| Crystal | Symmetry | Method | Atomic volume [Å³/atom] | observed |
|---|---|---|---|---|
| rock-salt SnS | Fm3̄m | GGA-PBEsol | 23.5 | volume 24.39 Å³/atom (diffraction) |
| LiAlI₄ | P4̄m2 | rev-vdW-DF2 | 34.1 | - |